Calculated properties

Formula  Space group  Case  Method  Remark  Result  experiment
S₁₀Ti₂Zr₃  C2/m  -  rVV10  -  average interlayer spacing 5.802 Å  -
CrIr₃  Pm-3m  -  rMGGAC  -  magnetization M 0.37 μB/atom  -
Ca3VN3  Cmcm  (001) surface, 12.5 Å film  DFT-LDA  -  conduction band minimum below the vacuum level 2.12 eV  -
Cu₅Sc₆Zn(010) slab  Cmmm  13.7 Å thick film  HSE  doubtful: it includes the strain energy of another functional's geometry  surface energy per unit area 1.36 J/m²  -
BiHg₄In₂SbSr₂  Cm  -  DFT-LDA  doubtful: it includes the strain energy of another functional's geometry  alloy formation enthalpy from the C2/m parent compounds SrHg₂InBi and SrHg₂InSb 1.001 meV per atom  -
CsMo₃Te₃(10-10) slab  P6₃/m  8.7 Å thick film  r²SCAN  -  average distance from each atom to its closest neighbor 2.877 Å; film thickness (nucleus to nucleus) 6.016 Å; shortest nearest-neighbor distance 2.629 Å  -
CaCuY₂(110) slab  P4/mmm  12.4 Å thick film  r²SCAN+SOC  -  density of states within about 0.2 eV of the Fermi energy 0.905 states/eV per atom  -
KCaCl₃ (potassium calcium trichloride)  Cmcm  neutral Va_Ca, 30-atom simulation cell, with respect to the elemental phases  HSE  doubtful: it includes the strain energy of another functional's geometry  ΔEf 9.83 eV  -
Co₂Fe₃Mn(010) slab  Cmmm  6.0 Å thick film  PBEsol+SOC  -  density of states within about 0.2 eV of the Fermi energy 1.187 states/eV per atom; maximum site-projected spin moment 2.746 μ_B; maximum absolute m_orb over all atomic sites 0.068 μ_B  -
SrCaHgP2  Cmc21  -  MACE-MPA-0 (machine-learned potential)  -  V/N 25.3 Å³ per atom  -
Cd2Sn2P3Sb  C2  Bi substituting for Sn, 1 in 8  r²SCAN  -  cell length a 13.43 Å; b-axis lattice constant 6.090 Å; unit-cell parameter c 6.136 Å; average distance from the dopant site to its 4 nearest neighbors 2.765 Å; relative change in volume per atom 1.357 %  -
InS₄Sb  P2/m  nanosheet, 3 monolayers  rev-vdW-DF2  -  ionisation energy 6.47 eV  -
CdI2-type hafnium(IV) sulfide  -  -  rVV10  -  computed largest energy gap near the Fermi level 1.006 eV; computed energy gap between occupied and unoccupied states 1.006 eV  band gap = 1.7 eV
ZrGe2N4  I-42d  -  PET-MAD-S 1.6 (machine-learned potential)  doubtful: the cell and its end members may not have kept one structure  alloy formation enthalpy from the I-43d parent compounds Zr₃N₄ and Ge₃N₄ 65.81 meV per atom  -
LaAlSe3  C2/m  I substituting for Se (next to 2 Al), 1 in 18  HSE  -  computed largest energy gap near the Fermi level 1.843 eV; computed energy gap between occupied and unoccupied states 0.000 eV  -
O₆PbSr₄  R-3c  -  optPBE-vdW  doubtful  directional harmonic mean hole mass ⟨1/mh*⟩⁻¹ 2.738 mₑ  -